1. AlB2N2P (Cm), substitutional O impurity at the N site (next to 1 B), doped with 8.33% oxygen: r2SCAN+D3(BJ) lattice parameter along the a axis 10.81 Å, b 2.891 Å, cell length c 4.820 Å, avg. dopant–NN distance 1.419 Å, change in cell volume per atom -2.868 %
2. Al3Sn (I4/mmm): GGA-PBEsol lattice parameter along the a axis 4.196 Å, cell length c 8.624 Å, D_calc 4.368 g/cm^3, mean nearest-neighbour distance 2.967 Å, shortest interatomic distance d_min 2.967 Å
3. Heusler FeCo2Ge (Fm-3m): GGA-PBEsol lattice parameter along the a axis 5.666 Å; vs experiment: a = 5.743 Å
4. cubic SrCl2, substitutional Lu impurity at the Sr site, substituted fraction x = 1/16: GGA-PBEsol lattice parameter along the a axis 6.877 Å, average nearest-neighbor distance at the 8-coordinate dopant site 2.826 Å, change in cell volume per atom -1.347 %
5. Zn2SSe (P3m1), Cd substituting for Zn (next to 1 S and 3 Se), 1 in 18: r²SCAN lattice parameter along the a axis 3.918 Å, cell length c 6.443 Å, average nearest-neighbor distance at the 4-coordinate dopant site 2.566 Å, change in cell volume per atom 1.420 %
6. β-SrSi2: GGA-PBEsol lattice parameter along the a axis 4.385 Å, cell length c 13.73 Å, D_calc 3.616 g/cm^3, mean nearest-neighbour distance 2.599 Å, shortest interatomic distance d_min 2.319 Å; vs experiment: a = 4.438, c = 13.83 Å, density = 3.51 g/cm³ (α-ThSi2 type, high-pressure high-temperature synthesised form, X-ray diffraction)
7. ordered Sc0.5In0.25Al0.25N (C2/m): GGA-PBE lattice parameter along the a axis 10.35 Å, b 3.179 Å, cell length c 5.527 Å
8. MnNiAlSi (F-43m): GGA-PBE lattice parameter along the a axis 5.678 Å, D_calc 6.122 g/cm^3, mean nearest-neighbour distance 2.459 Å, shortest interatomic distance d_min 2.459 Å
9. Pb3Sn2SSe4 (R3m): r²SCAN lattice parameter along the a axis 4.294 Å, cell length c 52.66 Å, D_calc 7.151 g/cm^3, mean nearest-neighbour distance 3.010 Å, shortest interatomic distance d_min 2.920 Å
10. ordered In0.5Ga0.5As (P1): r²SCAN lattice parameter along the a axis 4.158 Å, b 7.232 Å, cell length c 10.99 Å
11. ScIn2GaN4 (P3m1): GGA-PBEsol lattice parameter along the a axis 3.436 Å, cell length c 11.07 Å
12. LaBiFe2O6 (R3), substitutional Ni impurity at the Fe site (site 2 of 2), substituted fraction x = 1/6: r²SCAN lattice parameter along the a axis 5.570 Å, cell length c 13.50 Å, average nearest-neighbor distance at the 6-coordinate dopant site 2.023 Å, change in cell volume per atom -1.035 %